DFT results

InTh (space group P4/mmm, No. 123) by r²SCAN => computed E$_{gap}$ 0.00 eV
KYSiSe4 (space group P21) by r2SCAN+rVV10 => volume per atom 27.4 Å^3/atom
Mg$_{4}$BaGeAs$_{2}$ (space group P4/mmm, No. 123) by r²SCAN => enthalpy of formation -0.82 eV atom⁻¹
BiAuCaCs$_{2}$ (space group P4/nmm, No. 129) by PBE => volume per atom 50.1 Å^3/atom
sodium tantalate (space group R$\bar{3}$, No. 148) by HSE06 => computed E$_{g}$^dir 6.39 eV; vs measured: NaTaO3 (orthorhombic perovskite, Pnma): band gap 4.0 eV
Ta$_{2}$Zr$_{5}$B$_{13}$ (space group P$\bar{6}$m2, No. 187) by PBE => ρ$_{calc}$ 7.67 g/cm3, energy above the convex hull of competing phases 53 meV/atom, cohesion energy 7.32 eV atom⁻¹, electronic density of states at the Fermi level N(E$_{F}$) 0.13 per eV per atom
nitrogen pentachloride (space group R3m, No. 160) by rev-vdW-DF2 => net magnetic moment μ 0.00 μB/atom
NiBaSi$_{2}$O$_{6}$ (space group C2/c, No. 15) by r2SCAN+U => net magnetic moment μ 0.00 μB/atom
K3U4O12 (space group P4mm) by r2SCAN+U => volume per atom 16.4 Å^3/atom
GdGaO3 (space group Pnma) by r²SCAN => compression modulus 196 GPa
TcNbO$_{4}$ (space group P2$_{1}$, No. 4) by r²SCAN => net magnetic moment μ 0.00 μB/atom
ThCl2F2 (space group I41/amd) by HSE06 => computed E$_{g}$^dir 5.94 eV
GaWIr$_{2}$ (space group Pmmn, No. 59), spin polarization neglected by r²SCAN => enthalpy of formation -0.18 eV atom⁻¹
cesium manganese iodide (space group P6$_{3}$/mmc, No. 194) by r²SCAN => volume per atom 41.2 Å^3/atom; vs measured: volume 40.42 Å³/atom (diffraction)
MnCuNaS$_{2}$ (space group P2$_{1}$/m, No. 11) by r²SCAN => ρ$_{calc}$ 3.76 g/cm3, energy above the convex hull of competing phases 18 meV/atom, cohesion energy 3.77 eV atom⁻¹
needle-like SrHfSe3 (space group Pnma) by r2SCAN+rVV10 => ρ$_{calc}$ 6.56 g/cm3, energy above the convex hull of competing phases 2 meV/atom, cohesion energy 5.23 eV atom⁻¹